Computed values

Compound	Symmetry	System	Method	Remark	Result	expt.
Hf2 Ir1 O8 Ta1	Cmm2	-	PET-OMAD-S (machine-learned potential)	-	atomic volume 11.8 A^3/atom	-
At2 Cs2 Na2 O1	I4/mmm	-	HSE	without LO-TO splitting	top zone-centre optical mode 300 1/cm	-
ceria (CeO2)	Fm-3m	-1.5% uniaxial strain along [001]	SOGGA	-	strain energy Es 3.045 meV/atom; tension-positive uniaxial stress -4.708 GPa	-
α-zinc orthovanadate	-	-	DD-RSH-CAM+SOC	-	calculated band gap Eg 6.10 eV	band gap = 2.96 eV (powder, UV-vis absorption edge with integrating sphere)
Al3 B1 N2 P2	P-4m2	P = 8 GPa	r²SCAN	-	(V − V0)/V0 -4.541 %	-
Ag1 F2 K1	P6_3/mmc	-	r²SCAN	-	atomic volume 16.4 A^3/atom	-
S2 Se4 Zr3	P-3m1	-	HSE	-	calculated lowest direct band-gap energy E_dir 1.551 eV	-
thallium niobate	P4mm	-	r²SCAN	-	atomic volume 16.0 A^3/atom	-
cadmium germanium phosphide	P-4m2	same cell size and shape as ZnGeP2	SCAN	doubtful: the gap is so narrow that the bands may be crossed or inverted	calculated lowest direct band-gap energy E_dir 0.212 eV	unstrained CdGeP2 (I-42d): band gap = 1.8 eV
Al1 B1 P2	P3m1	uniaxially strained by -2% along [11-20]	PBEsol+D3(BJ)	-	atomic volume 15.2 A^3/atom	-
Sb1 Sr1	Immm	-	r²SCAN	-	atomic volume 39.9 A^3/atom	-
Ge1 Se4 Sn3	Pm	uniaxially strained by -2.25% along [010]	r2SCAN+rVV10	-	strain energy Es 2.170 meV/atom; tension-positive uniaxial stress -1.174 GPa	-
Ga2In3As3Sb2	Imm2	-	PET-MAD-S 1.6 (machine-learned potential)	-	atomic volume 28.5 A^3/atom	-
Co4 Sc1 Zn1	F-43m	-	r2SCAN+rVV10	-	density of electronic states g(E) within roughly 0.2 eV on either side of the Fermi level 0.972 states/eV per atom; spin polarisation in the vicinity of the Fermi level -55.32 %; largest local magnetic moment (spin contribution) 1.728 Bohr magnetons	-
Cu2 Mg1 Zn3	P6/mmm	-	HISS+SOC	-	atomic volume 15.3 A^3/atom	-
Cd4 Mg2 S3 Se3	Cm	same cell size and shape as Mg2Pb4S3Se3	r²SCAN	-	calculated band gap Eg 1.01 eV	-
InAl3AsBi3	Amm2	-	rev-vdW-DF2	-	atomic volume 32.2 A^3/atom	-
MoNi	Pmma	on the lattice of MoPt	WC	-	calculated band gap Eg 0.00 eV	-
ZnTe	F-43m	-	optB88-vdW	-	atomic volume 29.1 A^3/atom	volume = 28.22 Å³/atom (diffraction)
wolframite-type magnesium molybdate	-	-	BLYP	-	calculated lowest direct band-gap energy E_dir 2.285 eV	MgMoO4 (C2/m): band gap = 4.97 eV (single crystal, optical absorption edge)
Ir1 Mo2 Rh1	P4/mmm	(001) in-plane biaxial strain of +2.4%	HSE	doubtful: differences from other cells or methods may come from unequal k-meshes, smearings or other settings; without LO-TO splitting	top zone-centre optical mode 189 1/cm	-
Ru1 Si1 Zr1	Pnma	-	HLE17	-	density of electronic states g(E) within roughly 0.4 eV on either side of the Fermi level 0.569 states/eV per atom	-
Pt2 S3 Se3 Ti1	Cm	under biaxial strain of -2.25% in the (001) plane, other dimensions fixed	GAM	-	calculated band gap Eg 0.35 eV	-
N1 S1 Y2	R3m	-	GGA-PBEsol	-	formation enthalpy -1.95 eV/atom	-